Calculated properties

rhombohedral Sc2Te3 (scandium(III) telluride) (R-3c) / PBEsol / frequency of the lowest Γ-point optical mode (negative values denote imaginary frequencies) 54.67 cm-1
rhombohedral BaB2HfO6 (R-3) / PBEsol / frequency of the lowest Γ-point optical mode (negative values denote imaginary frequencies) 74.06 cm-1 / mean high-frequency relative permittivity 3.440 / orientationally averaged refractive index in the long-wavelength limit 1.855 / refractive index difference n_e − n_o -0.151
tetragonal SnPbS3 (P4/mbm) / MACE-MPA-0 (machine-learned potential) / frequency of the lowest Γ-point optical mode (negative values denote imaginary frequencies) -102.6 cm-1
cubic SnMg6SiNF (F-43m) / PET-MAD-S 1.6 (machine-learned potential) / frequency of the lowest Γ-point optical mode (negative values denote imaginary frequencies) -47.27 cm-1
NbPt7 (Fm-3m) / GFN1-xTB (tight binding) / frequency of the lowest Γ-point optical mode (negative values denote imaginary frequencies) -58.09 cm-1
tetragonal IrFeSc4 (P4/mmm) / PET-OMat-S (machine-learned potential) / frequency of the lowest Γ-point optical mode (negative values denote imaginary frequencies) 52.55 cm-1
orthorhombic Zr4CN (Cmmm) / MACE-MPA-0 (machine-learned potential) / frequency of the lowest Γ-point optical mode (negative values denote imaginary frequencies) 45.09 cm-1
orthorhombic Al5Ag6Ta (Cmmm) / PBEsol / frequency of the lowest Γ-point optical mode (negative values denote imaginary frequencies) -45.72 cm-1
monoclinic Cu4Si2TeSe5 (Cm) / PBEsol / frequency of the lowest Γ-point optical mode (negative values denote imaginary frequencies) 46.91 cm-1
monoclinic Sn2Sc2O7 (C2/m) / SevenNet-0 (machine-learned potential) / frequency of the lowest Γ-point optical mode (negative values denote imaginary frequencies) -94.22 cm-1
MgSc2ZrO6 (R3) / PBEsol / frequency of the lowest Γ-point optical mode (negative values denote imaginary frequencies) 192.8 cm-1 / mean high-frequency relative permittivity 4.515 / orientationally averaged refractive index in the long-wavelength limit 2.125 / refractive index difference n_e − n_o -0.074
monoclinic CuAu2La2 (C2/m) / PET-MAD-S 1.6 (machine-learned potential) / frequency of the lowest Γ-point optical mode (negative values denote imaginary frequencies) 38.05 cm-1
monoclinic NiLiBaF6 (C2) / MACE-MPA-0 (machine-learned potential) (remark: doubtful) / frequency of the lowest Γ-point optical mode (negative values denote imaginary frequencies) 54.47 cm-1
orthorhombic ordered Sc0.2Al0.8N (Immm) / PBEsol / frequency of the lowest Γ-point optical mode (negative values denote imaginary frequencies) 206.4 cm-1 / mean high-frequency relative permittivity 6.324 / onset energy of strong light absorption (abs. coeff. 10/μm) 3.898 eV / reflectance at 589 nm 21.34 % / real part of the complex refractive index at 589 nm 2.717 / k (589 nm) 0.011; vs observed: Sc0.2Al0.8N (wurtzite, P63mc): refractive index 2.124 (film, at 1550 nm, in the basal plane, prism coupling)
Pb3ZnS4 (P-43m) / MACE-MPA-0 (machine-learned potential) / frequency of the lowest Γ-point optical mode (negative values denote imaginary frequencies) 28.83 cm-1
hexagonal CuPtBa2Sb2 (P-6m2) / MACE-MPA-0 (machine-learned potential) / frequency of the lowest Γ-point optical mode (negative values denote imaginary frequencies) 46.83 cm-1